First-principles data

Formula; Space group; System; Theory; Remark; Mean atomic volume [Å3/atom]; experiment
YCo2NiGa4; R-3m; -1.5% uniaxial strain along [0001]; PBEsol; -; 14.5; -
Rh2CuAl; P2/m; -; LDA; -; 12.8; -
TaTe2; Pa-3; -; BEEF-vdW; -; 27.5; TaTe2 (C2/m): volume 26.32 Å³/atom (diffraction)
IrCu3; C2/m; +2% biaxial strain in the (001) plane; PBEsol; -; 12.4; -
Ba2CrNbO6; Fm-3m; -; PET-OMat-S (machine-learned potential); not the ground state; 13.7; -
PbCrF6; R-3m; -; r2SCAN; -; 12.7; -
PbSe; R3m; -; PET-MAD-S 1.6 (machine-learned potential); -; 35.5; PbSe (Fm-3m): volume 28.45 Å³/atom (120 K, diffraction)
InGa3N4; Pmm2; -; r2SCAN; -; 12.4; -
VPt3; P6_3/mmc; no spin; r2SCAN; -; 14.6; VPt3 (Pm-3m): volume 14.49 Å³/atom (diffraction)
Fe5Pt4Mn; P4/mmm; -; PET-OMat-S (machine-learned potential); -; 13.4; -
FeAg7; I4/mmm; -; SevenNet-0 (machine-learned potential); -; 17.5; -
SnGeO4; Cm; -; PBEsol+U; -; 12.8; -
NbTa2Pt2Al4; C222; at 4 GPa; HSE03; -; 15.9; -
BiSbSe3; Cc; -; PBEsol; -; 26.9; -
ordered Zr0.5Ti1.5N; Imma; -; r2SCAN; -; 13.3; -
Ag4CuCl5; R3m; -; r2SCAN; -; 24.4; -